| formula | space group | system | measured | method | remark | result |
|---|---|---|---|---|---|---|
| Pd3Cu | Cmmm | +1.6% biaxial strain in the (001) plane | - | DFT (PBE) | - | density of states within about 0.2 eV of the Fermi level 1.168 states/eV per atom; mean Fermi velocity 3.185 10⁵ m/s; mean in-plane stress, positive in tension 4.113 GPa |
| Ga3P2Sb | P3m1 | - | Ga3P2Sb (alloy, F-43m): band gap = 1.7 eV (film, spectroscopic ellipsometry) | DFT (r2SCAN) | doubtful: so small a gap may close between the k-points | theoretical band gap 0.09 eV |
| Na2CO3 | C2/m | - | - | DFT (PBEsol) | - | electron effective mass 0.62 m_e |
| rock-salt AgCl | Fm-3m | +1.5% biaxial strain in the (110) plane | - | RPBE | - | energy relative to the unstrained cell 1.375 meV/atom; mean in-plane stress, positive in tension 0.423 GPa |
| FeGa2Te4 | P-42m | +1% isotropic strain within the (001) plane | - | SevenNet-0 (machine-learned potential) | not the ground state | volume 31.6 Å³/atom |
| GeSi2N4 | P21/m | - | - | DFT (LDA) | - | volume 10.9 Å³/atom |
| TiMo | R-3m | - | - | DFT (PBEsol) | - | formation energy 0.17 eV/atom |
| Ni6BSi2 | P-62m | +0.8% isotropic strain within the (10-10) plane | - | DFT (PBEsol) | - | density of states within about 0.2 eV of the Fermi level 0.443 states/eV per atom; energy relative to the unstrained cell 1.072 meV/atom; mean in-plane stress, positive in tension 2.366 GPa |
| Fe2CoNi | Pmmm | +2% biaxial (001) strain at constant perpendicular cell length | - | DFT (LDA) | - | density of states within about 0.2 eV of the Fermi level 1.619 states/eV per atom; mean Fermi velocity 2.081 10⁵ m/s; spin polarisation near the Fermi level 30.29 %; largest spin moment on one atom 1.899 μB; mean in-plane stress, positive in tension 9.923 GPa |
| Mg14AgSb | P-6m2 | -2% axial strain in the [0001] direction | - | DFT (r2SCAN) | - | theoretical band gap 0.00 eV |
| GaAlPSb | R3m | - | - | PET-OMAD-S+D3(BJ) (machine-learned potential) | - | lowest optical phonon at the zone centre (negative if imaginary) 64.24 cm⁻¹ |
| RbInH4 | I-4m2 | - | - | DFT (PBEsol) | - | theoretical band gap 3.16 eV |